Computed values

crystal  space group  case  measured  functional  calculated VBM–CBM gap [eV]
ScSbO4  P2/c, #13  -  -  r2SCAN0  5.94
PtPdSe4  P-1, #2  -  -  HSE06+D3(BJ)  0.00
Pb3Se2Te  P-3m1, #164  -  -  DFT-LDA  0.23
AlGaSeS  Pm, #6  -  -  r²SCAN  1.84
BaSr3Mg2AsP3  Cm, #8  -  -  HSE  1.82
Au3O  P-31m, #162  -  -  HSEsol  0.00
HfTiMoNi  P4mm  on the lattice of HfTiMoPd  -  HSE  0.00
Cs2NaFeCl6 double perovskite  Fm-3m, #225  -  band gap 2.48 eV (cubic ordered double perovskite, single crystal, 90 K, optical absorption)  HSE  3.11
GaBNP  P3m1, #156  -2.4% biaxial strain in the (0001) plane  -  LAK  1.07
BaN6  Fddd  on the lattice of CaN6  -  HSE12s  5.03
LaLuSi2O7  C2, #5  on the lattice of YLuSi2O7  -  HSE  6.64
MgZn2Te3  P31m  -  -  MN12-SX  2.21
In4BSb5  R3m, #160  -  -  r2SCAN+SOC  0.00
SrCaPtCu  F-43m, #216  -  -  HISS+SOC  0.00
Rb2TaSCl5  I4mm, #107  -  -  HSE  3.37
LiKMoO4  I-4, #82  on the lattice of LiAgMoO4  -  DD-r2SCANH  8.25
In3Ga5Se5S3  P3m1, #156  -0.75% biaxial strain in the (0001) plane  -  DFT-LDA  0.78
SiO2  P6_322, #182  -  SiO2 (quartz, P3121): band gap 9.0 eV (approximate)  GGA-PBEsol  5.52
PtTe  R-3m, #166  +1.6% biaxial strain in the (0001) plane, other dimensions held  unstrained PtTe (R-3m): band gap 0 eV (a metal, no gap)  rVV10  0.00
K4Pd2S5O  Cm, #8  -  -  DD-RSH-CAM  1.57
chalcopyrite ZnSnAs2  I-42d  -2.4% uniaxial strain along [001]  unstrained ZnSnAs2 (I-42d): band gap 0.7 eV  HSE  0.60
h-BN  -  +3% shear strain between [0001] and [1-100]  unstrained BN (hexagonal, P63/mmc): band gap 6.4 eV (approximate)  DD-PBE0  6.34
In3GaAl2As6  P-4m2, #115  -  -  HSE  1.19
Ag3Ge  Pm-3m, #221  -  -  r²SCAN  0.00